DFT results

Formula	Symmetry	Theory	Remark	Aggregate compressional wave velocity VP [km s⁻¹]	Polycrystalline transverse sound velocity [km s⁻¹]	Debye temperature from elastic constants [K]	lab value
monoclinic As₂Ga₃InN₂	Pm, monoclinic	SevenNet-l3i5 (machine-learned potential)	-	4.335	2.202	279.4	-
zinc-blende AlP	F4̄3m, cubic	CHGNet 0.3.0 (machine-learned potential)	-	6.708	1.785	220.1	Debye temperature = 687 K (300 K)
cubic BaSnO3	Pm-3m	PET-OMAD-S+D3(BJ) (machine-learned potential)	-	6.314	3.706	510.2	longitudinal speed of sound = 6150 m/s (cubic, single crystal, 298 K, flux-grown), transverse speed of sound = 3.814 km/s (polycrystal, 95% dense, ultrasonic pulse-echo), Debye temperature = 522 K (cubic, ceramic, from elastic constants)
zinc-blende HgSe	F-43m	PBEsol	doubtful	2.913	1.231	134.9	Debye temperature = 151 K
cubic SZn	-	PBEsol	-	5.459	2.861	356.1	longitudinal speed of sound = 5.31 km/s (sphalerite), transverse speed of sound = 2.56 km/s (sphalerite), Debye temperature = 315 K (zincblende)
tetragonal AgAl₂CuS₄	I4̄, tetragonal	PBE	-	5.448	2.736	335.7	-
rock-salt ZrN	Fm-3m	PET-OMAD-S (machine-learned potential)	-	7.513	4.251	618.7	Debye temperature = 515 K (B1, calorimetric, computed per mole of metal atoms, not per mole of all atoms, low-temperature specific heat)
cubic MgO₈Sc₄Zn	F4̄3m, cubic	PBEsol	-	8.054	4.351	634.3	-
tetragonal Cd₄SSe₂Te	P4̄2m, tetragonal	PBEsol+D3(BJ)	-	3.631	1.589	176.3	-
monoclinic GeN₄SiSn	Pm, monoclinic	PET-MAD-S 1.6 (machine-learned potential)	-	6.869	3.650	517.5	-
monoclinic AsBe₂CaP	C2/m, monoclinic	PBE	-	6.745	4.060	521.2	-
monoclinic Al₃As₅Ga₂InP	Cm, monoclinic	MACE-MPA-0+D3(BJ) (machine-learned potential)	-	5.327	2.777	324.3	-
orthorhombic Al₂B₂P₃Sb	Fmm2, orthorhombic	MACE-MPA-0 (machine-learned potential)	-	6.269	3.240	415.9	-
tetragonal Al₂CoNi	P4/mmm, tetragonal	PBEsol	-	6.651	3.411	503.5	-
cubic HgTe	F4̄3m, cubic	LDA	-	2.865	1.346	139.3	longitudinal speed of sound = 2.76 km/s (298 K), Debye temperature = 142.8 K (from elastic constants, limit T to 0 K)
zinc-blende GaP	F4̄3m, cubic	LDA	-	6.240	3.647	445.7	longitudinal speed of sound = 6.32 km/s (298 K), transverse speed of sound = 3.75 km/s, Debye temperature = 460 K (zincblende, 300 K)